Computed values

* Ta2MnS2Se4 in P3m1, spins alternating (0001) planes: r2SCAN+rVV10 theoretical bandgap 0.00 eV
* ordered In0.75Ga0.25S in #8, +2% biaxial strain in the (100) plane: r2SCAN+D3(BJ) electron effective mass 0.16 mₑ
* indium oxide in #12: GGA-PBEsol mean atomic volume 12.3 Å3/atom; vs experimental value: In2O3 (R-3c): volume 12.61 Å³/atom (diffraction)
* Pb3Te2Br2 in #12, -1.5% biaxial strain in the (001) plane: r²SCAN lattice parameter along the a axis 14.94 Å, unit-cell edge length b 4.510 Å, lattice constant c 7.992 Å, density ρ 6.582 g/cm^3, mean nearest-neighbour (NN) spacing 3.086 Å, minimum first-shell coordination distance d_min of Pb 3.046 Å